Simulation summary

When Ni6InSn5 (R32) is calculated with r²SCAN, the mean atomic volume is 17.0 A^3/atom.
We ran PET-OMat-S (machine-learned potential) on Rh2CuNi3 (Cmmm, orthorhombic) and found that its mean atomic volume is 12.2 A^3/atom.
When B1 NbC is calculated with r²SCAN, the mean atomic volume is 11.3 A^3/atom. As measured, NbC (Fm-3m) has a volume of 11.16 Å³/atom (diffraction).
We ran PET-OMat-S (machine-learned potential) on LaCuGa (Imm2) and found that its mean atomic volume is 21.7 A^3/atom.
We ran r2SCAN+D3(BJ)+SOC on In3Ga2P2As3 (C2) and found that its mean atomic volume is 24.6 A^3/atom.
We ran r2SCAN+rVV10 on SnMoS4 (Cm, monoclinic) and found that its mean atomic volume is 20.5 A^3/atom.
We ran r2SCAN+rVV10 on Zr2PbO2 (I4/mmm) and found that its mean atomic volume is 16.1 A^3/atom.
We ran GGA-PBEsol on Ti4Ga3 (P6/mmm) and found that its mean atomic volume is 15.3 A^3/atom.